First-principles data

crystal; space group; functional; Δn(ω→0) (IPA on HSE06 bands); n(0) (HSE06, IPA); experimental value
M'-gadolinium tantalate; -; HSE06 with independent particles, at long wavelengths; 0.100; 2.02; -
magnesium metaborate; C2/c, No. 15; HSE06 with independent particles, at long wavelengths; 0.024; 1.65; MgB2O4 (phase not stated): refractive index 1.66 (at 589 nm, greatest principal value)
YZr4O9; P1, No. 1; HSE06 with independent particles, at long wavelengths; 0.471; 2.36; -
SrSmCoO4; I4mm, No. 107; HSE06 with independent particles, at long wavelengths; 0.065; 2.12; -
α-Ga2O3; R-3c; HSE06 with independent particles, at long wavelengths; 0.025; 1.89; Ga2O3 (R-3c): refractive index 2.01 (film, 269 nm, at 633 nm, spectroscopic ellipsometry)
GdSeF; P4/nmm, No. 129; HSE06 with independent particles, at long wavelengths; 0.214; 2.43; -
thortveitite-type scandium disilicate; -; HSE06 with independent particles, at long wavelengths; 0.051; 1.74; refractive index 1.754 (at 589 nm, least principal value)
Rb2NaMnF6; I4/mmm, No. 139; HSE06 with independent particles, at long wavelengths; 0.043; 1.46; -
calcite-type iron borate; -; HSE06 with independent particles, at long wavelengths; 0.062; 1.99; refractive index 2.1 (calcite type, single crystal, at 525 nm)
ordered Mg0.5Cd0.5O; R-3m, No. 166; HSE06 with independent particles, at long wavelengths; 0.069; 1.94; -
Fe2Ti2O7; C2/m; HSE06 with independent particles, at long wavelengths; 0.090; 2.07; -